With r2SCAN, we obtain for CdZn2O3 (Cmc21) a calculated Kane energy parameter of the lowest vertical band-to-band transition of 2.90 eV and a calculated absorption onset relative to the band gap of 0.06 eV.
With r2SCAN, we obtain for GaAcBa3Si7 (P-6m2, No. 187) a cell volume per atom of 25.0 Å³ per atom.
Calculations on YbCo2Si2 (I4/mmm) with r2SCAN (remark: the magnetic order is undecided) yield a maximum local moment m_max of 0.34 μ_B, a net magnetization of 0.05 T, an abs((N_↑ − N_↓)/(N_↑ + N_↓)) at E_F of 52 % and an energy gain of the FM state over the most stable alternative spin configuration of 1 meV per magnetic atom. Experimentally, it has a saturation moment per atom of 0.136 μB (in a saturating field, along c, 0.05 K, Faraday magnetometry).
With r2SCAN+rVV10, we obtain for C15 LaPt2 (Fd-3m) a ρ of 14.88 g cm⁻³, an energy relative to competing phases of -10 meV atom⁻¹, a cohesive energy per atom of 6.64 eV per atom and a Fermi-level density of states of 0.31 per eV per atom.
With r2SCAN, we obtain for RbHSO3 (R3m) a net magnetic moment μ of 0.00 μ_B/atom.
Calculations on RbBiTi2O6 (Amm2) with r2SCAN yield a cell volume per atom of 13.7 Å³ per atom.
Calculations on LiPt2Cu (R-3m) with PBEsol yield an electron-phonon resistivity at 300 K of 4.6 μΩ-cm.
With an independent-particle absorption spectrum (r2SCAN, shifted to HSE06's gap), we obtain for TiOBr2 (titanium(IV) oxybromide) (Imm2, No. 44) (gap: HSE06, wavelength: 589, thickness: 500) a calculated absorption onset relative to the band gap of 0.27 eV, an index of refraction at 589 nm of 2.30 and an optical anisotropy Δn (589 nm) of 0.221.
Calculations on BiSBr (P3m1) with derived from G0W0@r2SCAN (with r2SCAN's spin-orbit coupling added) yield a calculated absolute offset from 1.7 eV of the G₀W₀ energy gap E_g including spin-orbit interaction of 0.02 eV.
With r2SCAN, we obtain for TlAs (Fm-3m, No. 225) a ρ of 9.33 g cm⁻³, a cohesive energy per atom of 2.28 eV per atom and a Fermi-level density of states of 0.58 per eV per atom.
Calculations on LiAlSiO4 (P6422) with r2SCAN+rVV10 yield a calculated bandgap of 5.35 eV.
Calculations on Ga3Al2SbAs4 (Cm) with HSE06 yield a calculated minimum direct band gap of 1.58 eV and a calculated band gap including spin-orbit coupling of 1.49 eV.
With r2SCAN+D4, we obtain for ZnNH (zinc imide) (P213, No. 198) a net magnetic moment μ of 0.00 μ_B/atom.
Calculations on LaF3 (lanthanum(III) fluoride) (P63/mmc, No. 194) with HSE06 yield a calculated bandgap of 9.46 eV. Measurements on LaF3 (P-3c1) find a band gap of 10.0 eV (approximate).
With r2SCAN, we obtain for NbMn2Ge (I4/mmm, No. 139) a maximum local moment m_max of 3.58 μ_B, a net magnetization of 0.00 T, an abs((N_↑ − N_↓)/(N_↑ + N_↓)) at E_F of 0.0 % and an energy gain of the FM state over the most stable alternative spin configuration of -32 meV per magnetic atom.
Calculations on Cs2GeCl6 (Fm-3m) with r2SCAN+rVV10 yield a ρ of 3.50 g cm⁻³, an energy relative to competing phases of -62 meV atom⁻¹ and a cohesive energy per atom of 3.24 eV per atom. In experiments on Cs2GeCl6 (Fm-3m), the density is 3.45 g/cm³ ((NH4)2PtCl6 type, single crystal).